Task: estimate the r2SCAN+rVV10 result for Cd₂Ba₂O₂TeSe (P3m1, trigonal) (remark: without LO-TO splitting).
Answer: ω_max(Γ) 510 cm^-1

Task: estimate the HSE06 with spin–orbit coupling result for electrons in the conduction band of GaS₂ (P1̄, triclinic).
Answer: Seebeck coefficient at 300 K and a carrier concentration of 1e+18 cm⁻³ -443 uV/K, Seebeck coefficient at 300 K and a carrier concentration of 1e+19 cm⁻³ -254 uV/K, Seebeck coefficient at 300 K and a carrier concentration of 1e+20 cm⁻³ -124 uV/K and Seebeck coefficient at 300 K and a carrier concentration of 1e+21 cm⁻³ -38 uV/K

Task: estimate the DFT (r2SCAN) result for In₃MnMg₂S₈ (C2/m, monoclinic) (600 K).
Answer: κ_L ∥ a (within one 100 nm grain) 1.3 W/m-K, lattice thermal conductivity along the b axis within a single 100 nm grain 1.7 W/m-K and lattice thermal conductivity κ_L of an individual 100 nm crystallite along the c axis 1.5 W/m-K

Task: estimate the r2SCAN+rVV10 result for rhombohedral Bi.
Answer: r.m.s. amplitude of thermal vibration of Bi along the c-axis at T = 298 K 0.129 Å and Bi RMS displacement ⊥ c at 298 K 0.124 Å

Q: What does DFT (r2SCAN) give for TlPd₅As (P4/mmm, tetragonal)?
A: The one-dimensional r.m.s. amplitude of vibration of palladium atoms at 298 K is 0.084 Å, the one-dimensional r.m.s. amplitude of vibration of thallium atoms at 298 K is 0.082 Å and the one-dimensional r.m.s. amplitude of vibration of arsenic atoms at 298 K is 0.075 Å.

Task: estimate the DFT (r2SCAN) result for Ga₂Lu (Imma, orthorhombic).
Answer: plasma frequency along the a axis 4.3 eV, plasma energy ħω_p in the b direction 5.3 eV and Drude plasma energy ħω_p in the c direction 4.3 eV

Task: estimate the r2SCAN+rVV10 result for CsSmSiS4 (P212121) (at 300 K).
Answer: median phonon mean free path for heat conduction 14 nm, median v_g of heat-carrying phonons 1.7 km/s and thermal-conductivity-weighted median phonon lifetime 9.2 ps

Task: estimate the r2SCAN+rVV10 result for BiCO₃ (R3̄m, rhombohedral).
Answer: vibrational free energy at 50 K 94 meV per atom, vibrational free energy at 100 K 91 meV per atom, vibrational free energy at 200 K 77 meV per atom, vibrational free energy at 298 K 57 meV per atom, vibrational free energy at 600 K -38 meV per atom and vibrational free energy at 1000 K -213 meV per atom

Q: What does DFT (r2SCAN) give for LaTa7O19 (P-6c2)?
A: The frequency of the most intense Raman mode is 95 cm^-1, the Raman peak area percent (strongest line) is 18, the Raman scattering efficiency S of the strongest mode is 230 ×10⁻⁹ per cm per sr, the summed Raman efficiency ΣS_i (all peaks) is 1300 ×10⁻⁹ per cm per sr and the isotropic average of the electronic dielectric tensor is 5.12.

Q: What does r2SCAN+U and HSE06 give for CaMnO3 (Pnma)?
A: The ε(0) is 36.1.
In the lab, it shows a static permittivity of 40 (polycrystal, ac impedance).

Q: What does r2SCAN+rVV10 and r2SCAN give for InLa₃S₆ (Cmc2₁, orthorhombic) (remark: signs depend on the cell's orientation)?
A: The piezoelectric modulus e15 is 0.09 C/m², the piezoelectric modulus e24 is 0.05 C/m², the piezoelectric modulus e31 is 0.00 C/m², the piezoelectric modulus e32 is -0.07 C/m² and the piezoelectric modulus e33 is 0.05 C/m².

Q: What does HSE06 with spin–orbit coupling give for hole transport in ordered GaAs₀.₈₇₅P₀.₁₂₅ (F4̄3m, cubic)?
A: The maximum power factor divided by relaxation time at 300 K is 8.5 ×10¹⁰ W/(m K² s), the maximum power factor divided by relaxation time at 600 K is 31 ×10¹⁰ W/(m K² s) and the maximum power factor divided by relaxation time at 900 K is 57 ×10¹⁰ W/(m K² s).

Task: estimate the DFT (r2SCAN) result for CdCu₂SiTe₂S₂ (Fmm2, orthorhombic).
Answer: specific heat at constant volume at 298 K 0.314 J/(g K)

Task: estimate the DFT (r2SCAN) result for V₄CaNa₂O₁₂ (P4/nbm, tetragonal) (300 K).
Answer: frequency below which phonons contribute 50% of κ_L in 100 nm grains 66 cm^-1 and frequency below which phonons contribute 90% of κ_L in 100 nm grains 259 cm^-1

Q: What does DFT (r2SCAN) give for WSr₂O₅ (C2/c, monoclinic) (remark: has imaginary modes)?
A: The frequency of the most unstable phonon mode is -182 cm^-1 and the phonon cutoff frequency is 881 cm^-1.

Q: What does DFT (r2SCAN) give for Zr6Co23 (Fm-3m)?
A: The zirconium phonon band centre is 150 cm^-1 and the cobalt phonon band centre is 210 cm^-1.

Q: What does r2SCAN+rVV10 give for SnGeTe₃ (P3̄1m, trigonal) (300 K) (remark: metallic, and in good metals electrons carry most of the heat; the lattice part leaves out scattering by electrons, so may be too high)?
A: The lattice thermal conductivity along the a axis is 2.3 W/m-K, the κ_L,b is 2.3 W/m-K and the lattice part of the thermal conductivity along c is 0.93 W/m-K.

Task: estimate the r2SCAN+rVV10 result for Ga₂Te₂Se (Cc, monoclinic) (300 K).
Answer: phonon thermal conductivity 2.3 W/m-K, k_L (no isotope scattering) 2.3 W/m-K, lattice thermal conductivity including grain-boundary scattering (100 nm grains) 1.4 W/m-K, phononic thermal diffusivity 1.7 mm²/s, isochoric heat capacity per unit volume 1.35 MJ/(m³ K) and heat-capacity-weighted mean anharmonic linewidth relative to frequency (%) 1.2

Task: estimate the r2SCAN+rVV10 result for Li₃TeO₄H (P2₁/m, monoclinic).
Answer: vibrational free energy at 50 K 97 meV per atom, vibrational free energy at 100 K 95 meV per atom, vibrational free energy at 200 K 87 meV per atom, vibrational free energy at 298 K 73 meV per atom, vibrational free energy at 600 K -4 meV per atom and vibrational free energy at 1000 K -158 meV per atom

Q: What does hybrid DFT (HSE06) give for Nb₂Ba₄O₉ (P6₃/m, hexagonal)?
A: The electronic contribution to the dielectric constant is 3.57, the refraction index is 1.89, the birefringence is 0.111, the reflectance in the transparent region below the gap is 0.095 and the electronic polarizability volume is 29.3 Å³ per formula unit.

Task: estimate the DFT (r2SCAN) result for Ca3La4O9 (R3) (remark: has imaginary modes; without LO-TO splitting).
Answer: ω_max(Γ) 602 cm^-1

Task: estimate the r2SCAN with spin–orbit coupling result for electrons in the conduction band of AuBaSeF (Cmme, orthorhombic).
Answer: Seebeck coefficient at 300 K and a carrier concentration of 1e+18 cm⁻³ -451 uV/K, Seebeck coefficient at 300 K and a carrier concentration of 1e+19 cm⁻³ -257 uV/K, Seebeck coefficient at 300 K and a carrier concentration of 1e+20 cm⁻³ -107 uV/K and Seebeck coefficient at 300 K and a carrier concentration of 1e+21 cm⁻³ -40 uV/K

Task: estimate the DFT (r2SCAN) result for Ti₂K₂O₅ (C2/m, monoclinic) (remark: has imaginary modes).
Answer: electronic contribution to the dielectric constant 3.35, refraction index 1.83, birefringence 0.115, reflectance in the transparent region below the gap 0.086, electronic polarizability volume 14.7 Å³ per formula unit and highest polar LO phonon frequency 937 cm^-1

Task: estimate the r2SCAN and PBEsol+U result for Y6NiSi2S14 (P3) (remark: signs depend on the cell's orientation).
Answer: piezoelectric charge constant (d11) 0.1 pC/N, piezoelectric charge constant (d14) 0.1 pC/N, piezoelectric charge constant (d15) 5.5 pC/N, piezoelectric charge constant (d22) 0.7 pC/N, piezoelectric charge constant (d31) 26.5 pC/N and piezoelectric charge constant (d33) -66.1 pC/N